First-principles data

1. γ-GaSe (space group R3m, rhombohedral): HSE06+D3 volume 24.9 Å³/atom; vs expt.: GaSe (P63/mmc): volume 24.24 Å³/atom (diffraction)
2. PtTiNb2S8 (space group P3m1, trigonal): rev-vdW-DF2 volume 19.0 Å³/atom
3. KYSiSe2S2 (space group P2_1, monoclinic): MACE-MPA-0 (machine-learned potential) volume 27.4 Å³/atom
4. Ca5P8 (space group C2/m, monoclinic), +1% biaxial strain in the (001) plane: HSE06 volume 22.8 Å³/atom